Simulation summary

## chromium bromide CrBr2 [C2/m], transition: Néel
r²SCAN+rVV10 fit to orders results
paramagnetic Curie temperature θp by total-energy mapping of magnetic orders: -108 K
lab value: Curie-Weiss temperature -173 K (with the field in the plane of the layers, from the magnetic susceptibility, on a single crystal)

## KSbO2 [C2/c]
HSE06 hybrid DFT results
E_form: -1.50 eV/atom